- hexagonal Bi1 F6 Tl1 (P-6, No. 174): DFT (r2SCAN) magnetization M 0.00 Bohr magnetons per atom
- hexagonal H3 Li1 Sr1 (P63/mmc, No. 194): DFT (r2SCAN) magnetization M 0.00 Bohr magnetons per atom
- orthorhombic ordered Cs0.75Li0.25Pb (Pmn21, No. 31): DFT (r2SCAN) magnetization M 0.00 Bohr magnetons per atom
- trigonal F2 Gd3 O4 Rb1 (P-3m1, No. 164): r2SCAN+rVV10 magnetization M 0.00 Bohr magnetons per atom
- monoclinic Cr1 F6 K1 Ni1 (P2/m, No. 10): r2SCAN+U+rVV10 (remark: the magnetic order is undecided) magnetization M 0.11 Bohr magnetons per atom
- rhombohedral Al2 Be1 C2 (R-3m, No. 166): DFT (r2SCAN) magnetization M 0.00 Bohr magnetons per atom
- VPS3 (C2/m): DFT (r2SCAN) magnetization M 0.00 Bohr magnetons per atom
- orthorhombic Pd1 Se2 Tl2 (Pbam, No. 55): DFT (r2SCAN) magnetization M 0.00 Bohr magnetons per atom
- rhombohedral Bi1 Cs2 F6 Rb1 (R3, No. 146): DFT (r2SCAN) magnetization M 0.00 Bohr magnetons per atom
- orthorhombic Mg1 Rh1 Si1 (Pnma, No. 62): DFT (r2SCAN) magnetization M 0.00 Bohr magnetons per atom
- MnNi8Sb (P4/m): DFT (PBE) magnetization M 0.00 Bohr magnetons per atom
- tetragonal F5 Rb2 Sc1 (P4/mmm, No. 123): DFT (r2SCAN) magnetization M 0.00 Bohr magnetons per atom
- tetragonal Cr1 S1 (P4/nmm, No. 129): DFT (r2SCAN) magnetization M 0.00 Bohr magnetons per atom
- triclinic Al2Si3O8(OH)2·H2O (P1, No. 1): r2SCAN+D4 magnetization M 0.00 Bohr magnetons per atom
- trigonal O6 Po1 Ti2 (P-31m, No. 162): DFT (r2SCAN) magnetization M 0.00 Bohr magnetons per atom
- NiPt (Pnma): DFT (PBE) magnetization M 0.57 Bohr magnetons per atom [experimental value: Ni0.5Pt0.5 (alloy, Fm-3m): saturation moment per atom 0.22 μB (average moment per atom)]
- Y6PtSb2 (P-62m): DFT (r2SCAN) magnetization M 0.48 Bohr magnetons per atom
- tetragonal Mn1 Sc2 (I4/mcm, No. 140): DFT (PBE) magnetization M 0.49 Bohr magnetons per atom
- Zr6Fe14Co8Zn (R3m): DFT (r2SCAN) magnetization M 1.52 Bohr magnetons per atom
- hexagonal Ir3 Y5 (P63/mcm, No. 193): DFT (r2SCAN) magnetization M 0.00 Bohr magnetons per atom
- orthorhombic Cd1 F4 Fe1 (Pmn21, No. 31): r2SCAN+U magnetization M 0.00 Bohr magnetons per atom
- monoclinic Ba3 Cs2 I8 (C2, No. 5): r2SCAN+rVV10 magnetization M 0.00 Bohr magnetons per atom
- tetragonal Cu1 Mn2 Sb4 Sr2 (P4mm, No. 99): DFT (r2SCAN) magnetization M 0.00 Bohr magnetons per atom
- Na3Cu7S7 (R3m): DFT (PBEsol) magnetization M 0.00 Bohr magnetons per atom